DFT results

GeSi5W3 (Fmm2), -2% uniaxial strain along [001] by MACE-MPA-0 (machine-learned potential) -> cell volume per atom 14 Å³ per atom
rock-salt InN (Fm-3m) by rSCAN -> cell volume per atom 13 Å³ per atom [experiment: InN (P63mc): volume = 15.39 Å³/atom (diffraction)]
CoMn2Ni (Pmmm) by MEAM (force field) -> cell volume per atom 12 Å³ per atom
GeSi3O8 (P2/m), +2% uniaxial strain along [100] by rigid-ion Morse (force field) -> cell volume per atom 9 Å³ per atom
MgSn5O6 (P4mm) by MACE-MPA-0+D3(BJ) (machine-learned potential) -> cell volume per atom 18 Å³ per atom
ZnGeO3 (Ibam) by PBE -> cell volume per atom 14 Å³ per atom
LaLiNi (P-62m), -2.4% uniaxial strain along [0001] by PET-MAD-S 1.6 (machine-learned potential) -> cell volume per atom 20 Å³ per atom
S4Se4V3W (P-6m2) by PBE+D3(BJ) -> cell volume per atom 18 Å³ per atom
CoLa2PdSi4 (Amm2) by PBEsol -> cell volume per atom 18 Å³ per atom
AsBInP (Pmm2) by PBE -> cell volume per atom 20 Å³ per atom
AsBi3Nb2Ta2 (C2), -2% biaxial strain in the (001) plane by LDA -> cell volume per atom 20 Å³ per atom
O6Si2Ti (C222), -0.75% biaxial strain in the (001) plane by MACE-MPA-0 (machine-learned potential) -> cell volume per atom 16 Å³ per atom
InSn (P63/mmc) by r2SCAN -> cell volume per atom 29 Å³ per atom
BNbRe (Fmmm) by MACE-MPA-0 (machine-learned potential) -> cell volume per atom 12 Å³ per atom
HfN5Nb2Zr2 (Immm) by PBEsol -> cell volume per atom 11 Å³ per atom
N8Nb7Zr (C2/m), -1% biaxial strain in the (010) plane by PBE -> cell volume per atom 11 Å³ per atom